Calculated properties

With HSE, we obtain for a gallium substitutional on tin in a sheet of Sn2HfF8 (1 of 8 replaced) a substitution energy of 1.01 eV.

With HSE, we obtain for YScGe2O7 (C2, No. 5) a lattice constant a of 6.794 Å, a lattice constant b of 8.860 Å and a lattice constant c of 4.896 Å.

Calculations on ZnAl5S8 (I-4m2, No. 119) with DFT-LDA yield a density of states within about 0.4 eV of the Fermi level of 0.171 states/eV per atom.

Calculations on a neutral vacant strontium site in SrY2Al9 (R-3m, No. 166) (48-atom supercell) with MS-PBEl yield a density of states within about 0.4 eV of the Fermi level of 0.419 states/eV per atom.

With SG4, we obtain for a neutral vacant niobium site (site 1 of 2) in Nb5MoSn2 (P-4m2, No. 115) (32-atom supercell) a density of states within about 0.4 eV of the Fermi level of 0.956 states/eV per atom.

Calculations on a (100)-oriented surface of Ti3In (Pmmn, No. 59) (11.8 Å thick) with HSE (remark: doubtful: it includes the strain energy of another functional's geometry) yield a surface energy of 1.85 J/m².

Calculations on a neutral Nb-on-Zr antisite (site 1 of 3) in Zr3NbAl2C2 (P3m1) (32-atom cell) with r²SCAN yield a mean outward shift of the defect site's first shell of neighbours of -0.039 Å and a largest shift of a host atom of 0.157 Å.

Calculations on a scandium substitutional on vanadium (site 1 of 3) in V5S8 (pentavanadium octasulfide) (C2/m, No. 12) (1 of 10 replaced) with optPBE-vdW yield a density of states within about 0.4 eV of the Fermi level of 0.644 states/eV per atom, a spin polarisation near the Fermi level of 10.16 %, a net spin moment of the cell of 1.391 μB and a largest spin moment on one atom of 1.534 μB.

With SevenNet-0 (machine-learned potential), we obtain for a bromine substitutional on fluorine (next to 1 Ga) in weberite-type MgAg2GaF7 (1 of 28 replaced) a substitution energy of 1.87 eV.

With BLYP, we obtain for a (110)-oriented surface of La3Pt4Ge2 (C2/m, No. 12) (8.0 Å thick) a work function of 2.68 eV.

With r²SCAN+rVV10, we obtain for CrF5 (chromium pentafluoride) (Pbcm, No. 57) a lattice constant a of 7.482 Å, a lattice constant b of 7.499 Å and a lattice constant c of 5.498 Å. In experiments on CrF5 (Pbcm), a = 7.829, b = 7.534, c = 5.518 Å (on the paper's own axes).

Calculations on SnSiGe2 (Imm2) with GGA-PBEsol yield a volume of 24.7 Å³ per atom.

With HSE, we obtain for a (110)-oriented surface of Nb2W2Mo (Fmm2, No. 42) (7.8 Å thick) a calculated band gap of 0.00 eV.

With GGA-PBEsol, we obtain for Ag4Cu3 (I4/mmm, No. 139) a calculated band gap of 0.00 eV.

Calculations on a magnesium substitutional on titanium (10-fold site) in Ti3Cu4 (I4/mmm, No. 139) (1 of 15 replaced) with r²SCAN+rVV10 yield a substitution energy of 0.45 eV.

With PBEsol+D3, we obtain for GaAlNAs (Pmn2_1, No. 31) (remark: doubtful: it includes the strain energy of another functional's geometry) a formation energy of -0.56 eV per atom.